DFT results

| formula | symmetry | case | theory | remark | result | experimental value |
|---|---|---|---|---|---|---|
| O9 W2 Y2 | No. 14 | - | DFT-r2SCAN | - | ΔHf -3.01 eV atom⁻¹ | - |
| antifluorite sodium monosulfide | - | - | DFT-r2SCAN | - | ΔHf -1.29 eV atom⁻¹ | formation enthalpy -365 kJ/mol (298 K, thermochemical tables) |
| murdochite-type Ni6MnO8 | No. 225 | - | DFT-r2SCAN | - | shear modulus 91 GPa; elastic modulus (E) 235 GPa | - |
| B6 O18 Sr7 Zr1 | No. 148 | - | DFT-HSE06 | - | theoretical electronic band gap 5.86 eV | - |
| SiSe (silicon monoselenide) | No. 14 | - | G0W0@r2SCAN (with r2SCAN's spin-orbit coupling added) | - | minimum vertical band gap from one-shot GW with spin-orbit coupling 1.58 eV; theoretical Eg,dir − Eg (G0W0+SOC) 0.00 eV | - |
| Ag3 Cu1 S2 | No. 88 | - | a fit to the RPA's screening (on r2SCAN's bands) | - | screening parameter 1.32 Å⁻¹ | - |
| Hg1 Mg2 Se3 | No. 9 | antimony-for-selenium substitution (SbSe) | the study of a defect (r2SCAN+rVV10, against HSE06's band edges, with one trapped carrier's self-interaction removed) | - | defect formation energy (DFE) with EF at the center of the band gap, under defect-favoring growth conditions 1.89 eV | - |
| Mg3V2O8 (magnesium orthovanadate) | No. 64 | (1 2 0) face | DFT-r2SCAN | - | specific surface energy 1.13 J m-2 | - |
| Cu1 Pd5 S8(2 1 0) surface | No. 216 | - | DFT-r2SCAN | - | specific surface energy 0.72 J m-2 | - |
| Sn4GeTe4Se | R3m | (10-14) surface | r2SCAN+rVV10 | - | specific surface energy 0.40 J m-2 | - |
| Fe3Al3Si2 | P-1 | - | DFT-r2SCAN | - | magnetization M 0.00 μB/atom | - |
| TiTc | Pm-3m | - | DFT-r2SCAN | - | elongation of the equilibrium crystal shape 1; flatness of the minimum-surface-energy crystal shape 1; weighted surface energy of the Wulff shape 2.741 J m-2; nanoparticle formation energy (size 5 nm) -0.220 eV atom⁻¹; sphericity Ψ of the equilibrium particle shape 0.98 | - |
| stannite Cu2HgSnSe4 | I-42m | (101) surface | DFT-r2SCAN | - | specific surface energy 0.37 J m-2 | - |
| Hg3 In2 S1 Se5 | No. 146 | - | r2SCAN+rVV10 | - | mean atomic volume 28.1 Å^3/atom | - |
| Pt1 S1 Y2 | No. 63 | neutral platinum vacancy (VPt) | DFT-r2SCAN | - | vacancy-induced Δμ_tot 0.56 μ_B | - |
| Ni3 Sb4 Zr3 | No. 220 | - | DFT-r2SCAN | no self-trapped carrier was found | electron self-trapping energy 0.00 eV; electron self-trapping energy at a metal or metalloid site 0.00 eV | - |
| La2 Pt3 Si4 Zn1 | No. 115 | - | DFT-r2SCAN | - | mean atomic volume 18.3 Å^3/atom | - |
| BaPd3Sn | Imma | - | r2SCAN+rVV10 | - | mean atomic volume 23.6 Å^3/atom | - |
| Co1 Fe3 Ga1(0 1 0) surface | No. 8 | - | r2SCAN+rVV10 | - | work function φ 4.83 eV | - |
| Al1 Gd7 Ni8 O16 | No. 2 | - | DFT-HSE06 | - | mean atomic volume 15.2 Å^3/atom | - |
| Cu4 Mo5 O17 | No. 2 | - | HSEsol | - | theoretical electronic band gap 1.87 eV | - |
| As1 Cu1 Ga2 Te2 | No. 119 | - | DFT-HSE06 | - | theoretical min. direct gap 0.93 eV | - |
| LaCuOSe (lanthanum copper oxyselenide) | No. 129 | - | an estimate of Ce³⁺'s light (r2SCAN+U ΔSCF and a learned potential's force constants, scaled to measurement) | - | predicted energy of the 5d–4f luminescence of Ce³⁺ 2.54 eV | - |
| As1 In1 Te1 Zn1 | No. 160 | - | the study of doping limits (r2SCAN+rVV10, against HSE06's band edges) | - | n-type Fermi-level limit below EC -0.103 eV; p-type pinning energy relative to the VBM 0.06 eV | - |